Simulation summary

cubic ZrPtSi (F-43m, No. 216), -1% isotropic strain within the (001) plane / DFT-PBE / ρ 9.162 g/cm^3 / average nearest-neighbor distance 2.645 Å / shortest Si–neighbor distance in the first coordination shell 2.645 Å / maximum distance from Si to its first-shell neighbors 2.645 Å / strain component in the direction normal to (001) 1.139 %
trigonal LaYAl2O6 (P-3m1, No. 164) / HSE06@PBE / calculated band gap 5.3 eV
γ-InSe (R3m), +1% biaxial strain in the (0001) plane, other dimensions held / PBE+D3(BJ) / calculated direct band gap 0.156 eV [lab value: unstrained InSe (rhombohedral, R3m): smallest direct gap = 1.35 eV]
w-BN, +2.4% biaxial (0001) strain at constant perpendicular cell length / PBE+D4 (remark: without LO-TO splitting) / highest Γ-point phonon frequency 1090 cm⁻¹ [lab value: unstrained BN (hexagonal, AA' stacking, P63/mmc): highest zone-centre phonon = 1366 cm⁻¹ (Raman spectroscopy)]
AgCu2In (F-43m), at 6 GPa / PET-MAD-S 1.6 (machine-learned potential) / volume per atom 15 Å3/atom
rhombohedral ScIn2GaO6 (R3, No. 146) / DFT (LDA) / lowest ω_opt(Γ) (< 0 if imaginary) 140.9 cm⁻¹
rhombohedral PdIn2 (R3m, No. 160), fixed AuIn2 cell / DFT-PBE / average nearest-neighbor distance 2.814 Å / average of the 6 shortest interatomic distances from the Pd site 2.816 Å
tetragonal BaCaTa2O6 (I-42m, No. 121) / DFT-PBE / formation energy from the elements -2.8 eV per atom